First-principles data

[PET-MAD-S 1.6 (machine-learned potential)] Sn5Ge3Si2 [Cm]: isotropic shear modulus μ (Hill approximation) = 27.75 GPa, isotropic Young's modulus in the Voigt–Reuss–Hill (VRH) scheme = 70.84 GPa, Poisson's ratio (Hill) = 0.277, empirical-model Hv = 4.190 GPa, longitudinal sound velocity vl (polycrystalline) = 4.197 km/s, vt (polycrystal) = 2.333 km/s
[DFT (PBEsol)] Mg2ZnO3 [Immm]: highest phonon frequency at q = 0 for the cell used in the calculation = 542.7 1/cm
[HSE06 hybrid DFT] Li5CuO4 [C2/m]: volume = 9.3 Å3/atom
[r2SCAN meta-GGA] monoclinic CsAgAsCl6 [C2, monoclinic], -0.5% uniaxial deformation along [001]: a-axis length = 7.085 Å, lattice constant b = 11.47 Å, cell length c = 7.499 Å, ρ = 2.886 g/cm3, mean nearest-neighbour (NN) spacing = 2.514 Å, minimum first-shell coordination distance d_min of Ag = 2.447 Å
[r2SCAN meta-GGA] triclinic intermetallic Ti4Ta4CrMo [P-1, triclinic], (001) plane strained biaxially by -3.6%, remaining dimensions unchanged: near-Fermi-level density of states (DOS, window half-width ≈ 0.2 eV) = 1.113 states/eV per atom, strain energy = 54.95 meV/atom, average of the two in-plane principal stresses (tension taken as positive) = -15.80 GPa
[r2SCAN meta-GGA] hexagonal sodium lutetium oxide (NaLuO2) [P63/mmc, hexagonal], at p = 4 GPa (remark: without LO-TO splitting): highest-frequency Γ mode without LO–TO splitting = 537 1/cm
[HSE06 hybrid DFT] VIr2Rh [P4/mmm], -1% biaxial strain in the (110) plane: lowest zone-center optical phonon frequency (negative if imaginary) = 124.0 1/cm
[PBEsol+U] monoclinic AgZnVS2O2 [C2, monoclinic]: average electron effective mass = 1.27 m₀
[r2SCAN meta-GGA] CuO [F-43m], -1.2% uniaxial strain along [110]: ρ = 5.950 g/cm3, mean nearest-neighbour (NN) spacing = 1.932 Å, minimum first-shell coordination distance d_min of Cu = 1.932 Å, longest Cu–neighbour distance in the first coordination sphere = 1.932 Å, mean transverse strain ε_trans = 0.533 % [measured: unstrained CuO (C2/c): density = 6.4 g/cm³ (293 to 298 K)]
[HISS] La3ZnCd [Cmcm]: volume = 31.6 Å3/atom
[DFT (PBEsol)] orthorhombic intermetallic Ir2PdZn3 [Cmmm, orthorhombic]: volume = 13.4 Å3/atom
[SevenNet-l3i5 (machine-learned potential)] orthorhombic LaLuAg2Cu2Zn6 [Imm2, orthorhombic], +0.8% isotropic strain within the (010) plane: lowest zone-center optical phonon frequency (negative if imaginary) = 37.96 1/cm
[DFT (PBEsol)] orthorhombic indium tantalum oxide (InTaO4) [Cmmm, orthorhombic]: volume = 12.4 Å3/atom [measured: InTaO4 (P2/c): volume = 11.98 Å³/atom (diffraction)]
[BLYP] HfTiZn4Al2 [P-6m2]: near-Fermi-level density of states (DOS, window half-width ≈ 0.2 eV) = 0.716 states/eV per atom
[HSE06 hybrid DFT] tetragonal strontium lanthanum aluminum oxide (SrLa2AlO) [P4/mmm, tetragonal]: near-Fermi-level density of states (DOS, window half-width ≈ 0.2 eV) = 0.320 states/eV per atom, isotropic shear modulus μ (Hill approximation) = 41.68 GPa, isotropic Young's modulus in the Voigt–Reuss–Hill (VRH) scheme = 102.1 GPa, c11 = 124.0 GPa, c12 = 39.98 GPa, c13 = 31.95 GPa
[DFT (PBEsol)] cubic niobium gold nitride (Nb3AuN) [Pm-3m, cubic]: near-Fermi-level density of states (DOS, window half-width ≈ 0.2 eV) = 0.853 states/eV per atom, isotropic shear modulus μ (Hill approximation) = 97.63 GPa, isotropic Young's modulus in the Voigt–Reuss–Hill (VRH) scheme = 257.7 GPa, c11 = 387.2 GPa, c12 = 164.1 GPa, c44 = 89.33 GPa